Calculated properties

When YAuIn [#189] is calculated with WC, the average DOS within approximately ±0.2 eV of the Fermi level is 0.353 states/eV per atom.
We ran OFR2 on CoAsS [#31] ([010]–[001] shear strain: +1.2%) and found that its average DOS within approximately ±0.2 eV of the Fermi level is 0.055 states/eV per atom, its energy difference ΔE with respect to the unstrained lattice is 0.861 meV per atom and its shear stress τ is 1.590 GPa.
When Zr6GaSb [#200] is calculated with DFT (LDA), the formation energy is -0.41 eV per atom.
When CaLuRh2 [P4/mmm] is calculated with r2SCAN+SOC (remark: doubtful), the average DOS within approximately ±0.2 eV of the Fermi level is 0.371 states/eV per atom and the mean magnitude of the group velocity on the Fermi surface is 6.737 10⁵ m/s.
When Sr2LaFe2RuO9 [#164] is calculated with DFT (r2SCAN), the magnetic moment per atom is 0.75 μB per atom.
When LaAu2ZnSn [F222] is calculated with hybrid DFT (HSE06), the computed Eg is 0.00 eV.
We ran MN12-SX on Sc2SiGeO7 [#8] (under biaxial strain of -2.25% in the (001) plane, other dimensions fixed) and found that its computed minimum direct band gap is 6.944 eV.
When ordered Na0.5Li0.5O [#194] is calculated with DFT-PBEsol, the lowest optical phonon frequency at Γ (imaginary shown as negative) is 94.41 cm-1, the direction-averaged optical dielectric constant is 2.769 and the long-wavelength index of refraction (isotropic average) is 1.664.
We ran MS-PBEl on Heusler Co2MnGa [#225] (uniaxial strain ε = +4.5% along [111]) and found that its average volume per atom is 11.7 A^3/atom.
We ran vdW-DF on CaIn2PbCl6 [#146] and found that its formation energy is -1.79 eV per atom.
When Lu2Hf2O5Se2 [#139] is calculated with MACE-MPA-0 (machine-learned potential), the shear modulus (VRH average) is 55.98 GPa, the Young's modulus (Voigt–Reuss–Hill average) is 147.3 GPa, the elastic stiffness coefficient c11 is 215.1 GPa, the elastic stiffness coefficient c12 is 71.43 GPa, the elastic stiffness coefficient c13 is 96.80 GPa and the elastic stiffness coefficient c33 is 249.9 GPa.
When Ti3TaNi2 [#42] is calculated with SevenNet-0 (machine-learned potential), the bulk modulus K is 154 GPa.
We ran rVV10 on ordered Sb2Se0.5S0.5 [#2] and found that its formation energy is -0.04 eV per atom.
When Al3B2As5 [#44] (under biaxial strain of +1.5% in the (100) plane) is calculated with hybrid DFT (HSE06), the lowest optical phonon frequency at Γ (imaginary shown as negative) is 83.00 cm-1.
We ran DFT-PBEsol on Fe3Co4Ge [#123] (at 8 gigapascals) and found that its average volume per atom is 10.7 A^3/atom.
We ran DFT (r2SCAN) on CsGeSe3 [#2] (keeping the CsSnSe3 lattice) and found that its average nearest-neighbor distance is 2.606 Å and its ⟨d⟩ from the Ge site to its 5 NNs is 2.601 Å.
When K3Cd2Cl7 [I4/mmm] is calculated with DFT-PBEsol, the average volume per atom is 28.3 A^3/atom.
When CsCuC2 [#123] is calculated with hybrid DFT (HSE06) (remark: doubtful), the direction-averaged hole mass mh (harmonic mean) is 0.983 m_e.
When HfZr2SiO8 [#121] (at 20 gigapascals) is calculated with hybrid DFT (HSE06), the computed Eg is 5.93 eV.
We ran rVV10 on Te2O2I7F [#1] (remark: without LO-TO splitting) and found that its highest-frequency Γ mode without LO–TO splitting is 747 cm-1.
We ran r2SCAN+D3(BJ)+SOC on InGa5As6 [P3m1] and found that its direction-averaged hole mass mh (harmonic mean) is 0.128 m_e.
When Cs2Ge2O3 [#166] is calculated with MACE-MPA-0 (machine-learned potential), the shear modulus (VRH average) is 17.65 GPa, the Young's modulus (Voigt–Reuss–Hill average) is 42.64 GPa, the elastic stiffness coefficient c11 is 85.31 GPa, the elastic stiffness coefficient c12 is 19.42 GPa, the elastic stiffness coefficient c13 is 5.80 GPa and the elastic stiffness coefficient c33 is 26.08 GPa.
We ran r2SCAN+SOC on ordered Ge0.7Si0.3 [#160] (under biaxial strain of +0.8% in the (11-20) plane) and found that its computed minimum direct band gap is 0.743 eV.
We ran DFT-PBEsol on Ta8Co2SiGe [#89] and found that its formation energy is -0.40 eV per atom.
We ran vdW-DF2 on MoPt [#123] (remark: without LO-TO splitting) and found that its highest-frequency Γ mode without LO–TO splitting is 161 cm-1.
We ran DFT (r2SCAN) on YFe2Ga2C [#123] (under biaxial strain of +1.5% in the (001) plane) and found that its computed Eg is 0.00 eV.
When B1 TaC is calculated with N12, the average DOS within approximately ±0.2 eV of the Fermi level is 0.304 states/eV per atom, the mean magnitude of the group velocity on the Fermi surface is 9.707 10⁵ m/s, the Drude ħω_p (rms average over x, y and z) is 8.392 eV and the ⟨ρλ⟩ (orientational average) is 6.866 10⁻¹⁶ Ω m². Experimentally, TaC (Fm-3m) has a plasma energy of 7.9 eV (fit to optical phase data).
We ran SevenNet-0 (machine-learned potential) on LaAlIn2O6 [#148] and found that its bulk modulus K is 123 GPa.
We ran r2SCAN+D3(BJ)-ATM on layered LiNbO2 (uniaxial strain ε = -2% along [11-20]) and found that its lowest optical phonon frequency at Γ (imaginary shown as negative) is 73.59 cm-1, its direction-averaged optical dielectric constant is 8.198 and its long-wavelength index of refraction (isotropic average) is 2.863.
We ran HSE06+D3(BJ) on MgAcSnBr [#166] and found that its computed minimum direct band gap is 1.394 eV and its direction-averaged hole mass mh (harmonic mean) is 0.449 m_e.
When MgSc2Pt2 [Immm] is calculated with DFT-PBEsol, the lowest optical phonon frequency at Γ (imaginary shown as negative) is 96.50 cm-1, the λe-ph is 0.469 and the 300 K electron mean free path is 4.177 nm.
We ran PET-OMat-S (machine-learned potential) on Zr2WN3 [#164] and found that its lowest optical phonon frequency at Γ (imaginary shown as negative) is 113.5 cm-1.